First-principles data

compound	space group	case	theory	remark	result	experimental value
Mg14CuMnO16	P4/mmm	-1.6% biaxial strain in the (001) plane	GGA-PBEsol	-	volume 9.2 Å³ per atom	-
LiAsO2	R-3m	on the lattice of LiSbO2	GGA-PBE	-	elastic constant C11 127.4 GPa; elastic constant C12 23.99 GPa; elastic constant C13 3.94 GPa; elastic constant C33 82.19 GPa; elastic constant C44 8.19 GPa	-
Al2BiAs	P-4m2	-	SevenNet-l3i5 (machine-learned potential)	-	lowest optical phonon at the zone centre (negative if imaginary) 57.64 cm⁻¹	-
TaHfN	P31m	-	DFT-LDA	doubtful: it includes the strain energy of another functional's geometry	formation energy -1.53 eV per atom	-
fluoroperovskite CsCaF3	-	+1% biaxial strain in the (001) plane	PBE0@PBE	-	calculated smallest direct gap 10.11 eV	-
TaNb3Si3Ge	Pm	-1.2% uniaxial strain along [001]	GGA-PBEsol	-	density of states within about 0.2 eV of the Fermi level 0.419 states/eV per atom; energy relative to the unstrained cell 1.101 meV/atom; uniaxial stress, positive in tension -1.852 GPa	-
Y2Sc3N5	C2/m	-0.8% uniaxial strain along [100]	GGA-PBEsol	-	lattice constant a 10.79 Å; lattice constant b 3.277 Å; lattice constant c 8.024 Å; density 5.129 g/cm³; mean distance to the nearest neighbour 2.265 Å; shortest distance from N to its first shell of neighbours 2.241 Å	-
CuTe2I	P21/c	+6.75% shear strain between [001] and [010]	r²SCAN	-	hole mass (harmonic mean over directions) 0.679 m_e	-
BaCaTi2O6	Fm-3m	on the lattice of BaSrTi2O6	MACE-MPA-0+D3(BJ) (machine-learned potential)	-	longitudinal speed of sound in a polycrystal 7.978 km/s; transverse speed of sound in a polycrystal 4.641 km/s; elastic Debye temperature 661.3 K	-
MgCdSSe	R3m	-	WC	-	hole mass (harmonic mean over directions) 0.390 m_e	-
Na3As-type Na3Sb	-	+1.5% biaxial strain in the (0001) plane	PET-OMAD-S (machine-learned potential)	-	volume 29.7 Å³ per atom	unstrained Na3Sb (P63/mmc): volume 29.48 Å³/atom (diffraction)
ordered Mg0.5Zn0.5O	P3m1	+3.6% uniaxial strain along [0001], other dimensions held	GGA-PBE	without LO-TO splitting	highest zone-center phonon frequency 494 cm⁻¹	-